Calculated properties

Al2AsSb (Cm) was studied in PBEsol, where its density of states N(E) averaged over approximately E_F ± 0.4 eV equals 0.325 states/eV per atom.
Within HSE06, V_Ge⁰ (next to 8 Ge, 2 Nb, 1 Si and 3 Ti) in monoclinic Ti3NbGe5Si3 (P2, No. 3) (relative to the pure elements, supercell of 36 atoms) (remark: doubtful: it includes the strain energy of another functional's geometry) is found to have a formation energy of 1.9 eV.
Sc_Mo in wolframite-type MgMoO4 (P2/c, No. 13) (substitution level 1/4) was studied in SCAN+rVV10 (remark: doubtful), where its computed widest band gap in the vicinity of the Fermi level equals 1.609 eV. When MgMoO4 (C2/m) is measured, the optical gap is 4.97 eV (the energy at which the edge's Urbach tails converge, from 100 to 500 K, by optical absorption, on a single crystal).
The (001) face of monoclinic CsAuSe3 (C2/c, No. 15) (7.1 Å thin film) was studied in PBEsol, where its conduction band minimum below the vacuum level equals 3.5 eV.
Co4FePtNi12 (P-1) was studied in SOGGA11, where its magnetic moment equals 0.9 Bohr magnetons per atom.
Within PBEsol, Pb_In in monoclinic Mg5ZnIn2 (C2/m, No. 12) (substitution level 1/8) is found to have a density of states N(E) averaged over approximately E_F ± 0.4 eV of 0.380 states/eV per atom.
orthorhombic CsRbLi2Cd2Te4 (C222, No. 21) was studied in LDA, where its directionally averaged hole effective mass (harmonic mean) equals 0.340 m₀ and its E_mix (ref. CsLiCdTe2 and RbLiCdTe2, both I-4m2) equals 1.465 meV atom⁻¹.
Within BLYP, the (100) surface of WPtAu (P4/nmm) (4.2 Å film) (remark: doubtful: it includes the strain energy of another functional's geometry) is found to have a surface energy per unit area of 1.2 J m⁻².